Simulation summary

Task: estimate the DD-r2SCANH with spin-orbit coupling result for Tl2Ti4O9 in C2/m.
Answer: energy by which the lowest direct gap exceeds the band gap with the DD-r2SCANH functional 0.12 eV

Q: What does G0W0 with spin-orbit coupling give for pyrite-type magnesium ditelluride?
A: The computed VBM–CBM gap is 2.10 eV.

Task: estimate the r²SCAN result for bismuth orthoborate (BiBO₃) in P2₁/c.
Answer: computed E_g^dir 3.69 eV

Q: What does r2SCAN+rVV10 with independent particles and HSE06's gap, at 589 nm give for ordered CaHg₀.₅Zn₀.₅S₂ in I4̄2m?
A: The double refraction at 589 nm (if that is longer than the direct-gap wavelength) is 0.091 and the real part of the refractive index at 589 nm (provided the direct gap exceeds the photon energy) is 2.36.

Q: What does r2SCAN, with independent particles give for MnAl₂Si in P6₃/mmc?
A: The extinction coefficient k of the film at 365 nm is 2.21 and the n_film(365 nm) is 4.40.

Q: What does HSEsol give for SrCu2O2 in I41/amd?
A: The net magnetic moment μ is 0.00 μB/atom.

Task: estimate the PBEsol+U+V result for FeV₂O₆ in C2/c (element: Fe).
Answer: average Hubbard interaction ⟨U⟩ by the linear-response (LR) method 8.12 eV, linear-response inter-site V averaged over the ligands 1.23 eV and d-state share of the valence band edge calculated with PBEsol+U+V 29 %

Q: What does r²SCAN give for the (110) facet of BWO (Bi₂WO₆) in Aea2?
A: The E_surf is 0.57 J/m^2.

Q: What does r2SCAN+U give for YAlO3 in Pnma?
A: The net magnetic moment μ is 0.00 μB/atom.

Q: What does r²SCAN give for CuSc₅Se₄ in I4/m?
A: The net magnetic moment μ is 0.00 μB/atom.

Q: What does r2SCAN, Reuss's bound at 300 K give for BaLaGa₃O₇ in Cmm2?
A: The bulk modulus (Reuss bound) at 300 K calculated with r²SCAN is 100.7 GPa.

Task: estimate the r2SCAN+rVV10 result for the (111) surface of pyrochlore La2Hf2O7 in Fd-3m (remark: may be polar).
Answer: E_surf 1.76 J/m^2

Q: What does r²SCAN give for FeNiAs₄ in P2/m?
A: The bulk modulus B is 127 GPa.

Q: What does r2SCAN+rVV10 give for aluminium selenide (Al₂Se₃) in Cc?
A: The V/N is 24.8 A^3/atom.
Experiment gives it a volume of 24.63 Å³/atom (diffraction).

Task: estimate the HSE06 result for Na2Ba3(CN2)4 in P21/c.
Answer: computed VBM–CBM gap 4.56 eV

Task: estimate the r²SCAN result for Ra₃Lu₄O₉ in R3̄.
Answer: mass density 9.52 g/cm3, E_compound − E_competing phases -41 meV atom⁻¹ and E_coh 6.38 eV/atom